Computed values

Formula	Space group	Theory	Result	observed
hexagonal Pt2B	P63/mmc, no. 194	BLYP	volume 13.8 Å³/atom	-
Cr2GeC MAX phase	P63/mmc, no. 194	r²SCAN0	isotropic shear modulus 102 GPa; isotropic Young's modulus 255 GPa; isotropic Poisson's ratio 0.253; elastic constant C11 310 GPa; elastic constant C12 136 GPa; elastic constant C13 90.7 GPa	shear modulus = 80 GPa (211 MAX phase), Young's modulus = 245 GPa, Poisson's ratio = 0.29 (ultrasound)